DFT results

| crystal | space group | case | experiment | method | remark | atomic volume [A^3/atom] |
|---|---|---|---|---|---|---|
| Au1 Ba2 O6 Sc1 | Fm-3m | - | - | r2SCAN | - | 13.7 |
| WZ AlAs | - | +1.2% [0001] uniaxial strain | unstrained AlAs (F-43m): volume 22.67 Å³/atom (diffraction) | PET-MAD-S 1.6 (machine-learned potential) | - | 23.1 |
| NaZrAsO5 | C2/c | - | - | HSE06 | - | 13.8 |
| C3 Ge2 Si1 | Imm2 | - | - | r2SCAN | - | 11.8 |
| O6 P2 Pd1 | Pmna | - | volume 13.41 Å³/atom (diffraction) | MACE-MPA-0 (machine-learned potential) | - | 15.3 |
| Sr2OBrI | C2/m | - | - | PBEsol | - | 32.1 |
| Bi1 Cd1 Cl6 Cs1 | P312 | - | - | PBEsol | - | 35.3 |
| Pd4 Sb4 Zr3 | I-42m | - | - | PBEsol | - | 22.4 |
| Li1 Mg1 O4 V1 | Cmcm | - | volume 10.80 Å³/atom (293 K, diffraction) | PBEsol | - | 10.7 |
| Ce3 Cr1 N1 | Pm-3m | - | - | PBEsol | doubtful | 21.6 |
| Ag8 Ge3 Sn1 | P1 | - | - | SevenNet-l3i5 (machine-learned potential) | - | 18.9 |
| Nb2VWAl2 | C2/m | - | - | HSE12s+SOC | - | 15.9 |
| Ca1 Mg2 N1 Sb1 | P4/mmm | - | - | PET-OMAD-S (machine-learned potential) | - | 18.3 |
| F5 Hg1 K2 | P4/mmm | - | - | PET-MAD-S 1.6 (machine-learned potential) | - | 19.4 |
| Ni1 Sc1 | Pm-3m | - | volume 15.94 Å³/atom (diffraction) | LDA | - | 14.7 |
| RbK3Cu4O4 | Imm2 | - | - | MACE-MPA-0 (machine-learned potential) | - | 22.7 |
| Al2 B1 Ir2 La1 | P4/mmm | - | - | MACE-MPA-0 (machine-learned potential) | - | 17.0 |
| Ba2 Sn1 Te3 | P-3m1 | - | - | rev-vdW-DF2 | - | 40.2 |
| Al1 La3 O1 | Pm-3m | - | - | PBEsol | - | 24.6 |
| Au4 Ga1 La2 Sn1 Zn2 | C222 | - | - | optB88-vdW | - | 22.4 |
| Co2 Mg1 Mn1 | P4/mmm | - | - | PET-OMat-S (machine-learned potential) | - | 12.6 |
| Al3 As3 In1 N1 | P3m1 | - | - | GFN1-xTB (tight binding) | - | 20.1 |
| O4 Sn1 Zr1 | C2/m | - | - | rigid-ion Morse (force field) | - | 14.5 |
| H4 K1 N1 S4 W1 | I-4 | - | - | optPBE-vdW | - | 20.2 |
| Ca2 Cd2 Ge1 Si1 | Imma | - | - | r2SCAN+D3(BJ)-ATM | - | 23.1 |
| W-phase MgYZn2 | - | - | - | TM | - | 19.1 |
| Al3 Pt1 Ti1 W1 | Amm2 | - | - | OFR2 | - | 14.9 |
| H6 Hf2 Sn1 Te3 | Cm | - | - | HISS+SOC | - | 14.7 |
| Sr4CdHgAs4 | Cm | - | - | r2SCAN | - | 29.0 |
| Cd2Hg2ZnS5 | I-4m2 | - | - | PET-OMat-S (machine-learned potential) | - | 25.2 |
| La2 Mg1 O6 Sn1 | R-3 | +2.4% [0001] uniaxial strain | - | HISS | - | 12.9 |
| Ca1 Ge1 Ir2 Si1 | I4mm | -1% biaxial strain parallel to (100) | - | MS1 | - | 16.9 |